Task: estimate the optPBE-vdW result for RuNiCu5Al in #25 (P = 8 GPa).
Answer: density of states N(E) averaged over approximately EF ± 0.2 eV 0.757 states/eV per atom

Task: estimate the DFT (LDA) result for NbRe in #65.
Answer: density of states N(E) averaged over approximately EF ± 0.2 eV 0.594 states/eV per atom and average band velocity magnitude at EF 7.008 10⁵ m/s

Q: What does MS2 give for BaYPd4 in #216?
A: The density of states N(E) averaged over approximately EF ± 0.2 eV is 0.645 states/eV per atom.

Task: estimate the DFT-PBEsol result for NbRuMo6 in #123.
Answer: density of states N(E) averaged over approximately EF ± 0.2 eV 0.875 states/eV per atom

Q: What does DFT (r2SCAN) give for IrNi3Ge2Si2 in #6?
A: The density of states N(E) averaged over approximately EF ± 0.2 eV is 0.269 states/eV per atom.

Q: What does vdW-DF-C09 give for Ta2WB6 in R-3m (+1% uniaxial strain along [11-20])?
A: The density of states N(E) averaged over approximately EF ± 0.2 eV is 0.372 states/eV per atom.

Q: What does DFT (r2SCAN) give for WCo3Si5 in I-4m2 (+0.8% biaxial strain in the (001) plane)?
A: The density of states N(E) averaged over approximately EF ± 0.2 eV is 0.264 states/eV per atom, the energy relative to the unstrained structure is 1.520 meV/atom and the ⟨σ∥⟩ (tension positive) is 2.502 GPa.

Task: estimate the OFR2 result for ZrVSe4 in #10.
Answer: density of states N(E) averaged over approximately EF ± 0.2 eV 0.428 states/eV per atom, DOS spin polarization near EF 71.52 % and maximum atom-resolved spin moment 1.329 μ_B

Task: estimate the PBEsol+SOC result for UPt in #63 (+3.6% biaxial (001) strain at constant perpendicular cell length) (remark: doubtful).
Answer: density of states N(E) averaged over approximately EF ± 0.2 eV 2.498 states/eV per atom and largest magnitude of the atomic orbital moment μL 0.866 μ_B

Task: estimate the AM05 result for RhAgRu6 in #10.
Answer: density of states N(E) averaged over approximately EF ± 0.2 eV 1.058 states/eV per atom

Q: What does vdW-DF-cx give for Heusler NbCo2Al (ε_[001] = -1%, uniaxial)?
A: The density of states N(E) averaged over approximately EF ± 0.2 eV is 0.414 states/eV per atom, the average band velocity magnitude at EF is 2.820 10⁵ m/s, the DOS spin polarization near EF is 31.64 % and the maximum atom-resolved spin moment is 0.991 μ_B.
As measured, unstrained NbCo2Al (Fm-3m) has an ordered moment of 0.67 μB (for Co).

Task: estimate the PBEsol+SOC result for MnFeGe2 in #123 (-2.25% (100) biaxial strain).
Answer: density of states N(E) averaged over approximately EF ± 0.2 eV 0.733 states/eV per atom, maximum atom-resolved spin moment 0.724 μ_B and largest magnitude of the atomic orbital moment μL 0.014 μ_B

Task: estimate the DFT-PBEsol result for V2Cr2C3 in #12 (+1% (001) biaxial strain).
Answer: density of states N(E) averaged over approximately EF ± 0.2 eV 0.660 states/eV per atom, energy relative to the unstrained structure 2.734 meV/atom and ⟨σ∥⟩ (tension positive) 4.950 GPa

Q: What does GFN1-xTB (tight binding) give for ordered Si2.5Ge1.5C in #8 (P = 12 GPa)?
A: The density of states N(E) averaged over approximately EF ± 0.2 eV is 0.100 states/eV per atom.

Q: What does DFT-PBEsol give for Zr2AgNiCu2In2 in #115?
A: The density of states N(E) averaged over approximately EF ± 0.2 eV is 0.258 states/eV per atom.

Task: estimate the DFT (r2SCAN) result for Pt2In3 in #164 (-4.5% strain along [0001], no Poisson relaxation).
Answer: density of states N(E) averaged over approximately EF ± 0.2 eV 0.205 states/eV per atom, energy relative to the unstrained structure 31.04 meV/atom and tension-positive uniaxial stress -12.24 GPa

Q: What does mBEEF give for Sc3AlO in Pm-3m?
A: The density of states N(E) averaged over approximately EF ± 0.2 eV is 0.714 states/eV per atom.

Task: estimate the hybrid DFT (HSE06) result for VRh7 in #187.
Answer: density of states N(E) averaged over approximately EF ± 0.2 eV 0.668 states/eV per atom

Task: estimate the DFT-PBEsol result for Hf2Ir2Zn in #127.
Answer: density of states N(E) averaged over approximately EF ± 0.2 eV 0.720 states/eV per atom

Q: What does optB86b-vdW give for Li3CoC4 in #71?
A: The density of states N(E) averaged over approximately EF ± 0.2 eV is 0.226 states/eV per atom, the DOS spin polarization near EF is -39.91 % and the maximum atom-resolved spin moment is 0.244 μ_B.

Task: estimate the DFT-PBEsol result for Ta2Hf5 in #12 (cell parameters taken from Ta2Nb5).
Answer: density of states N(E) averaged over approximately EF ± 0.2 eV 1.232 states/eV per atom

Q: What does MS-PBEl give for Sr2IrPtGa4 in #38 (-0.75% (001) biaxial strain)?
A: The density of states N(E) averaged over approximately EF ± 0.2 eV is 0.437 states/eV per atom.

Task: estimate the DFT (LDA) result for dicalcium ruthenate (Ca2RuO4) in #139.
Answer: density of states N(E) averaged over approximately EF ± 0.2 eV 0.429 states/eV per atom

Q: What does PBEsol+SOC give for MgLa2NiIn in #123 (shear strain of +3% between the [110] and [001] directions)?
A: The density of states N(E) averaged over approximately EF ± 0.2 eV is 0.836 states/eV per atom, the energy relative to the unstrained structure is 1.679 meV/atom and the σ_shear is 0.660 GPa.